Simulation summary

NbPd9Cd2 (P4/mmm) | r²SCAN | V/N: 15.7 Å³/atom
ordered NaBr0.5Cl0.5 (R-3m, rhombohedral) | r²SCAN | V/N: 24.1 Å³/atom
UOs2Si2 (I4/mmm) | r²SCAN | V/N: 16.7 Å³/atom
Al2SrSb2O7 (R-3, rhombohedral) | r²SCAN | V/N: 16.1 Å³/atom
K3GeTe3 (C2/c) | r²SCAN+rVV10 | V/N: 36.8 Å³/atom; vs measured: volume = 37.66 Å³/atom (diffraction)
Sc4BS3 (Cmmm, orthorhombic) | r²SCAN+rVV10 | V/N: 17.0 Å³/atom
Ti4LiN5 (I4/m, tetragonal) | r²SCAN | V/N: 9.2 Å³/atom
CrB-type AlHf (Cmcm, orthorhombic) | r²SCAN | V/N: 18.7 Å³/atom
HgB2C8N8 (P-3m1, trigonal) | HSE06+D3 | V/N: 16.5 Å³/atom
UGd2S5 (Pnma, orthorhombic) | r²SCAN | V/N: 21.9 Å³/atom
γ-AlTi (P4/mmm, tetragonal) | r²SCAN | V/N: 16.1 Å³/atom
La2Ca3SrSb2O12 (P1, triclinic) | r²SCAN+rVV10 | V/N: 13.8 Å³/atom